{"compound": "Y₂B₆O₁₀(OH)₄·H₂O", "space_group": "C2/c, no. 15", "method": "r2SCAN+rVV10", "volume [Å^3/atom]": 8.8}
{"compound": "Ra₂BiIrO₆", "space_group": "Fm3̄m, no. 225", "method": "r2SCAN", "volume [Å^3/atom]": 15.8}
{"compound": "CuMo₂O₇", "space_group": "P2/c, no. 13", "method": "r2SCAN", "volume [Å^3/atom]": 15.2}
{"compound": "CaYCuS₃", "space_group": "Pnma, no. 62", "method": "r2SCAN", "volume [Å^3/atom]": 19.8}
{"compound": "BaLaO2Cl", "space_group": "P4mm", "method": "r2SCAN+rVV10", "volume [Å^3/atom]": 25.3}
{"compound": "La3Ga4Ge2", "space_group": "C2/m", "method": "r2SCAN", "volume [Å^3/atom]": 23.6}
{"compound": "B6C", "space_group": "R-3m", "method": "r2SCAN", "volume [Å^3/atom]": 7.7, "experimental value": "B6C (Cmcm): volume = 8.21 Å³/atom (diffraction)"}
{"compound": "LaRhCu", "space_group": "P6̄m2, no. 187", "method": "r2SCAN", "volume [Å^3/atom]": 21.0}